Simulation summary

According to hybrid DFT (HSE06), the (11-20) surface of VTa2C2 (space group R-3m) (7.7 Å film) has an E_vac − E_F of 3.3 eV. At the DFT (r2SCAN) level, a neutral N interstitial in La3Ir4P4 (space group Immm) (33-atom cell) shows a density of states N(E) averaged over approximately E_F ± 0.4 eV of 0.365 states/eV per atom. According to SevenNet-0 (machine-learned potential), the (100) surface of TlKS (space group P21/m) (16.7 Å film) has a specific surface energy of 0.1 J m⁻². According to TM, the (001) surface of ZnCaO2 (space group Pnma) (16.0 Å film) (remark: doubtful: it includes the strain energy of another functional's geometry) has a specific surface energy of 1.6 J m⁻². According to DFT (r2SCAN), NiCrLa2O6 (space group R-3) has a density of states N(E) averaged over approximately E_F ± 0.4 eV of 0.407 states/eV per atom, a spin polarization near E_F of 93.47 %, a largest single-site spin moment (m_max) of 2.275 μB and an alloy formation enthalpy from the R-3c parent compounds LaNiO3 and LaCrO3 of 8.256 meV per atom. According to DFT-PBEsol, InBiO3 (space group Pnma) has a volume of 14 Å^3/atom. When InBiO3 (Pnma) is measured, the volume is 13.99 Å³/atom (diffraction). At the HSE12s level, the (110) surface of Ni2PtCo3 (space group C2/m) (9.7 Å film) shows a calculated band gap of 0.0 eV. According to DFT-PBEsol, Co2ZrP2 (space group P-3m1) has a density of states N(E) averaged over approximately E_F ± 0.2 eV of 0.829 states/eV per atom, a G_H of 86.52 GPa, a VRH Young's modulus of 225.7 GPa, a C11 of 296.1 GPa, a C12 of 139.7 GPa and a C13 of 140.3 GPa.